SiTeS (#24) by HSE06 => calculated minimum direct energy gap 1.95 eV
HgGa2Te4 (C2/m) by HSE06 => calculated minimum direct energy gap 0.99 eV
FeMgNa2H6 (#164) by HSE06 => calculated minimum direct energy gap 3.42 eV
AcBaTeF3 (#129) by HSE06 => calculated minimum direct energy gap 1.90 eV
KSeF5 (#107) by PBE0 => calculated minimum direct energy gap 7.69 eV, crystallographic density D_x 1.94 g/cm^3, E_hull (compound itself excluded from the hull) 39 meV atom⁻¹
NaLa3SnS7 (P63) by r²SCANh => calculated minimum direct energy gap 3.34 eV, bandgap calculated with spin–orbit coupling (SOC) 3.12 eV, crystallographic density D_x 4.54 g/cm^3, E_hull (compound itself excluded from the hull) 6 meV atom⁻¹
PdKRb (#194) by r²SCAN => calculated minimum direct energy gap 0.91 eV
PaAgS3 (#63) by HSE06 => calculated minimum direct energy gap 1.06 eV
AlCdPS (#31) by r²SCANh => calculated minimum direct energy gap 3.00 eV, crystallographic density D_x 3.75 g/cm^3
Fe3K4Cl12 (#87) by r²SCAN+U+rVV10 => calculated minimum direct energy gap 1.20 eV
Hg5Cu2Na4S8 (#12) by r²SCAN => calculated minimum direct energy gap 0.68 eV
SnBa2Na2O5 (#123) by HSE06 => calculated minimum direct energy gap 3.50 eV
ThLa2O5 (#166) by HSE06 => calculated minimum direct energy gap 5.70 eV, crystallographic density D_x 7.83 g/cm^3, E_hull (compound itself excluded from the hull) 17 meV atom⁻¹
InKS2 (#92) by HSE06 => calculated minimum direct energy gap 3.06 eV
BaTiS3 (P63mc) by HSEsol => calculated minimum direct energy gap 0.58 eV, crystallographic density D_x 4.18 g/cm^3, E_hull (compound itself excluded from the hull) 7 meV atom⁻¹ [expt.: BaTiS3 (hexagonal room-temperature phase, P63cm): band gap = 0.3 eV (300 K, scanning tunnelling spectroscopy)]
Tl2SiTe3 (P-1) by HSE06 => calculated minimum direct energy gap 1.38 eV
Mg4CuO5 (#12) by r²SCAN+rVV10 => calculated minimum direct energy gap 1.17 eV
MoCrO4 (#6) by r²SCAN+U => calculated minimum direct energy gap 0.47 eV
Si2H5O2Cl (#1) by r²SCAN+D4 => calculated minimum direct energy gap 6.08 eV
Pa2Ba2O7 (#166) by HSE06 => calculated minimum direct energy gap 3.71 eV
Mn5As2Te2 (#164) by HSE06 => calculated minimum direct energy gap 1.75 eV
Dy2O2IBr (#99) by HSE06 (remark: 4f levels left out) => calculated minimum direct energy gap 4.71 eV
KErTe2 (R-3m) by PBE (remark: 4f levels left out) => calculated minimum direct energy gap 2.29 eV
La3GdO6 (P3m1) by r²SCAN => calculated minimum direct energy gap 4.30 eV
AuKSe (#63) by HSE06 => calculated minimum direct energy gap 3.08 eV
Hg3TeI (C2/m) by vdW-DF-cx => calculated minimum direct energy gap 0.63 eV
Fe3CoLi2O6 (#1) by r²SCAN+U => calculated minimum direct energy gap 1.45 eV
PtK2O2 (#71) by HSE06 => calculated minimum direct energy gap 3.08 eV, crystallographic density D_x 5.86 g/cm^3, E_hull (compound itself excluded from the hull) -38 meV atom⁻¹
AgCsCl2 (#127) by PBEsol => calculated minimum direct energy gap 2.67 eV
Ba2SbCl (#62) by HSE06 => calculated minimum direct energy gap 1.16 eV
arsenious sulfide (#213) by HSE06 => calculated minimum direct energy gap 3.42 eV [expt.: As2S3 (phase not stated): smallest direct gap = 2.9 eV (single crystal, optical absorption and reflectivity)]
WCrO4 (#12) by HSE06 => calculated minimum direct energy gap 2.02 eV